{"compound": "R-phase BiFeO3", "experiment": "volume = 12.47 Å³/atom (295 K, diffraction)", "method": "PET-OMat-S (machine-learned potential)", "remark": "not the ground state", "V/N [Å^3/atom]": 12.9}
{"compound": "CoNiSe2", "space_group": "P-3m1", "method": "PBEsol", "V/N [Å^3/atom]": 14.4}
{"compound": "SnSi4C5", "space_group": "R3m", "method": "r2SCAN", "V/N [Å^3/atom]": 11.4}
{"compound": "CsCl-type LuAu", "system": "+2% biaxial strain in the (001) plane", "experiment": "unstrained LuAu (Pm-3m): volume = 21.35 Å³/atom (diffraction)", "method": "WC", "V/N [Å^3/atom]": 21.4}
{"compound": "W3Ge2Si4", "space_group": "Cm", "system": "+2.25% biaxial strain in the (100) plane", "method": "PET-OMat-S (machine-learned potential)", "V/N [Å^3/atom]": 14.8}
{"compound": "InGe2SbTe5", "space_group": "P3m1", "method": "rVV10", "V/N [Å^3/atom]": 31.0}
{"compound": "MgInAlO4", "space_group": "R3m", "method": "r2SCAN", "V/N [Å^3/atom]": 11.1}
{"compound": "Cs2HfVBr6", "space_group": "P-3m1", "method": "PBEsol", "V/N [Å^3/atom]": 30.0}
{"compound": "Sn3GePb2", "space_group": "Imm2", "method": "RPBE", "V/N [Å^3/atom]": 37.9}
{"compound": "KBiHf2O6", "space_group": "Amm2", "system": "at 15 GPa", "method": "MACE-MPA-0 (machine-learned potential)", "V/N [Å^3/atom]": 13.2}
{"compound": "In3GaSe2S2", "space_group": "P3m1", "system": "-4.5% biaxial strain in the (0001) plane", "method": "PBE+D3(BJ)", "V/N [Å^3/atom]": 24.9}
{"compound": "TaAg", "space_group": "Cmmm", "method": "PBE", "V/N [Å^3/atom]": 17.8}
{"compound": "CdHgSeTe", "space_group": "P3m1", "method": "TPSS", "V/N [Å^3/atom]": 33.4}
{"compound": "ZrTe2", "space_group": "P-3m1", "system": "-1% biaxial strain in the (0001) plane", "method": "LDA", "V/N [Å^3/atom]": 27.8}
{"compound": "Pb3CdSeTe3", "space_group": "Pmmm", "system": "-2.4% uniaxial strain along [010]", "method": "GFN1-xTB (tight binding)", "V/N [Å^3/atom]": 28.0}
{"compound": "ZrCd2", "space_group": "I4/mmm", "method": "PBE", "V/N [Å^3/atom]": 21.5}